Task: estimate the DFT (PBEsol) result for ScBiO3 (P21/c).
Answer: mean atomic volume 14 Å3/atom
Experiment gives ScBiO3 (C2) a volume of 13.73 Å³/atom (diffraction).

Q: What does MS-PBEl give for Mg3CuAl3Ge2 (#189)?
A: The mean atomic volume is 18 Å3/atom.

Task: estimate the DFT (PBEsol) result for LiSrBi (#129).
Answer: mean atomic volume 28 Å3/atom

Q: What does DFT (PBEsol) give for Ag2AlBO4 (#82)?
A: The mean atomic volume is 11 Å3/atom.

Q: What does PET-OMat-S (machine-learned potential) give for Mg2LaY2 (Cmcm)?
A: The mean atomic volume is 30 Å3/atom.

Task: estimate the r2SCAN+SOC result for Ba2CaLaTe4 (#10).
Answer: mean atomic volume 38 Å3/atom

Q: What does HSE06+D3 give for NaH2I (#11)?
A: The mean atomic volume is 24 Å3/atom.

Task: estimate the HSE06 hybrid DFT result for ZrWTa2C4 (#2).
Answer: mean atomic volume 11 Å3/atom

Task: estimate the PET-OMAD-S (machine-learned potential) result for Zr2RuRh (#38).
Answer: mean atomic volume 17 Å3/atom

Task: estimate the rev-vdW-DF2 result for SnSi4C3Ge2 (#44).
Answer: mean atomic volume 16 Å3/atom

Task: estimate the DFT (PBEsol) result for ZnO (#87).
Answer: mean atomic volume 14 Å3/atom
As measured, ZnO (P63mc) has a volume of 11.90 Å³/atom (298 K, diffraction).

Task: estimate the DFT (PBEsol) result for BaCu2P2 (P4/nmm).
Answer: mean atomic volume 17 Å3/atom

Task: estimate the DFT (PBEsol) result for Sc4Rh8Zn2CdGa (I4/mmm).
Answer: mean atomic volume 15 Å3/atom

Q: What does r2SCAN meta-GGA give for Ag2AlGaS4 (#12)?
A: The mean atomic volume is 20 Å3/atom.

Q: What does rev-vdW-DF2 give for Na2PtI6 (#148)?
A: The mean atomic volume is 35 Å3/atom.

Task: estimate the DFT (PBEsol) result for ScMnCo2C (#123).
Answer: mean atomic volume 11 Å3/atom